DFT-PBEsol gives Fr$_{2}$NiO$_{2}$ (space group I4/mmm) a largest local spin magnetic moment μ$_{spin}$ of 1.198 μ_B.

PBEsol+SOC gives Ba2UCu2S5 (space group C2/m) (remark: doubtful: the moment doesn't fit the electron count, so bands are partly filled on this k-mesh) a largest local spin magnetic moment μ$_{spin}$ of 1.608 μ_B and a maximum on-site orbital magnetic moment (absolute value) of 2.143 μ_B.

DFT-HSE06 predicts that CuGd$_{2}$O$_{4}$ (space group Cmce) has a largest local spin magnetic moment μ$_{spin}$ of 6.916 μ_B.

DFT-r2SCAN gives CrCuO$_{3}$SSr$_{2}$ (space group P4/nmm) a largest local spin magnetic moment μ$_{spin}$ of 2.440 μ_B.

DFT-PBEsol predicts that Ba$_{3}$MnO$_{9}$Ti$_{2}$ (space group P-3m1) has a largest local spin magnetic moment μ$_{spin}$ of 2.595 μ_B, a magnetocrystalline anisotropy K per atom (K > 0 for an easy axis) of -0.001 meV per atom, a magnetocrystalline anisotropy energy density (positive for an easy axis) of -0.010 MJ/m³ and an orbital magnetic moment μ$_{L}$ of the most magnetic species of -0.020 μ_B.

DFT-HSE06 predicts that MgMnBr6 (space group P-1) has a largest local spin magnetic moment μ$_{spin}$ of 3.676 μ_B.

r2SCAN+D3(BJ) predicts that H$_{O}$ (site 2 of 2) in BiO$_{8}$V$_{2}$Y (space group I-4m2) (doped with 4.17% hydrogen) (remark: doubtful: differences from other cells or methods may come from unequal k-meshes, smearings or other settings) has a largest local spin magnetic moment μ$_{spin}$ of 0.694 μ_B.

v2-sregTM gives Ca3Zn5Ru2O12 (space group R32) a largest local spin magnetic moment μ$_{spin}$ of 1.417 μ_B.

DFT-HSE06 gives NbO$_{4}$V (space group Pmma) a largest local spin magnetic moment μ$_{spin}$ of 1.515 μ_B.

HSEsol gives the GdKO$_{3}$Pd (100) surface (space group C2/m) (film thickness 18.8 Å) a largest local spin magnetic moment μ$_{spin}$ of 6.926 μ_B.

When AgCeGe (P63mc) is measured, the ordered moment is 1.6 μB (for Ce, neutron powder diffraction). PBEsol+SOC predicts that AgCeGe (space group P6$_{3}$mc) has a largest local spin magnetic moment μ$_{spin}$ of 0.757 μ_B and a maximum on-site orbital magnetic moment (absolute value) of 0.619 μ_B.

DFT-HSE06 gives the F$_{4}$MnZn (010) surface (space group P2$_{1}$/c) (film thickness 4.8 Å) (remark: not the ground state) a largest local spin magnetic moment μ$_{spin}$ of 4.632 μ_B.